optB88-vdW predicts that Sc7Pd2Te2 (Imm2) has an average DOS within approximately ±0.4 eV of the Fermi level of 1.015 states/eV per atom.
DFT-HSE06 gives Co3AsO8 (R-3m) (at a pressure of 20 GPa) a net magnetic moment μ of 0.17 μ_B/atom.
GAM gives Sc5Bi4Te (Immm) an average DOS within approximately ±0.2 eV of the Fermi level of 0.347 states/eV per atom.
DFT-r2SCAN predicts that ordered Mg0.5Cd0.25Zn0.25S (P3m1) (+1.2% equibiaxial strain in (0001)) has an electron effective mass of 0.24 m0.
vdW-DF-cx predicts that InSeF (C2/m) has a volume of 21.5 Å3/atom.
MACE-MPA-0 (machine-learned potential) predicts that Mn2Co2Al7 (C2/m) (-2% equibiaxial strain in (001)) has an E(ε) − E(0) of 7.612 meV/atom and an average in-plane normal stress (+ tensile, − compressive) of -4.749 GPa.
DFT-HSE06 predicts that Na3Sc3Ga2N6 (P-6) (-0.8% biaxial strain in the (0001) plane) has a calculated lowest direct bandgap of 1.026 eV.
DFT-r2SCAN predicts that MgTi4Co5 (P4/mmm) (remark: doubtful) has an average DOS within approximately ±0.2 eV of the Fermi level of 0.447 states/eV per atom and a largest single-site spin moment (m_max) of 1.369 Bohr magnetons.
DFT-r2SCAN gives Mn2Hf3Si4 (C2/m) (+0.75% equibiaxial strain in (001)) a maximum first-shell Mn–neighbour separation r_max of 2.341 angstrom and a relative change in the (001) interplanar spacing of -0.440 %.
DFT-HSE06 gives ordered Cd0.25Hg0.25Zn0.5S (Fmm2) a calculated band-gap energy of 2.05 eV.
DFT-r2SCAN predicts that Ti4GaSiC2 (P-6m2) has a volume of 13.2 Å3/atom.
DFT (LDA) gives MoCo5 (Cmmm) an average DOS within approximately ±0.2 eV of the Fermi level of 1.441 states/eV per atom, a DOS spin polarization near EF of -18.96 % and a largest single-site spin moment (m_max) of 1.105 Bohr magnetons.
PET-OMAD-S (machine-learned potential) predicts that Sn3WN6 (Cmc21) has a bulk modulus B of 133 GPa.
DFT-PBEsol gives LiCa5Ag5Sn (Imm2) an average DOS within approximately ±0.4 eV of the Fermi level of 0.538 states/eV per atom.
r²SCAN+D3(BJ) gives C16H4F10N4 (P-1) a volume of 10.6 Å3/atom. Measurements on C16H4F10N4 (P-1) find a volume of 10.82 Å³/atom (100 K, diffraction).
PET-OMat-S (machine-learned potential) predicts that Ta3AgAu2Zn6 (Cmmm) has a formation energy of -0.08 eV per atom.
PBEsol+DMFT gives FeNi3 (I4/mmm) a max. long-lived d moment (PM state) of 2.459 Bohr magnetons and a maximum instantaneous local moment of a d shell of 2.707 Bohr magnetons.
HISS gives Ag6InSb (I4/mmm) a volume of 19.5 Å3/atom.
PET-OMat-S (machine-learned potential) predicts that CaReSb2 (P4/nmm) has a lowest optical-branch frequency at the BZ center (negative for an imaginary mode) of -70.94 cm-1.
DFT-PBEsol gives Hf2GeSiO8 (I-4) (+1.5% biaxial strain in the (001) plane, other dimensions held) an E(ε) − E(0) of 8.076 meV/atom and an average in-plane normal stress (+ tensile, − compressive) of 8.952 GPa.
PET-OMAD-S (machine-learned potential) gives Cs2CuBrCl6 (I4/mmm) (+3% shear strain between [001] and [100]) an E(ε) − E(0) of 0.261 meV/atom and a shear stress component of 0.089 GPa.
DFT-PBEsol predicts that SnGe4Si7 (P3m1) (-1.5% equibiaxial strain in (0001)) has a volume of 21.5 Å3/atom.
DFT-r2SCAN predicts that Y3Ir2AgIn3 (P-62m) (at a pressure of 8 GPa) has a volumetric strain of -6.498 %.
DFT (LDA) gives TaCo4Al3 (I4/mmm) (remark: doubtful: it includes the strain energy of another functional's geometry) a formation energy of -0.58 eV per atom.